Calculations on LiFeHf2O6 in R3 with PET-OMat-S (machine-learned potential) yield a volume of 12 Å³/atom.

With PET-MAD-S 1.6 (machine-learned potential), we obtain for HfNb3N4 (hafnium niobium nitride) in R-3m (at 4 GPa) a volume of 11 Å³/atom.

With DFT-PBEsol, we obtain for Fe2O3 (iron oxide) in R-3c (+1.5% biaxial strain in the (10-10) plane) a volume of 9 Å³/atom. In experiments on unstrained Fe2O3 (C2/c), the volume is 10.07 Å³/atom (293 K, diffraction).

With rigid-ion Morse (force field), we obtain for m-ZrO2 (-1% uniaxial strain along [010]) a volume of 12 Å³/atom. When unstrained ZrO2 (P21/c) is measured, the volume is 11.74 Å³/atom (diffraction).

Calculations on W4S3Se4Te in Cm (-1.6% uniaxial strain along [010]) with GFN1-xTB (tight binding) yield a volume of 18 Å³/atom.

Calculations on intermetallic NaYBi6 in P4/mmm with PET-OMAD-S (machine-learned potential) yield a volume of 29 Å³/atom.

With PET-OMat-S (machine-learned potential), we obtain for SnGeSi2O8 in P1 a volume of 17 Å³/atom.

Calculations on Si3CO8 in P1 with MACE-MPA-0 (machine-learned potential) yield a volume of 15 Å³/atom.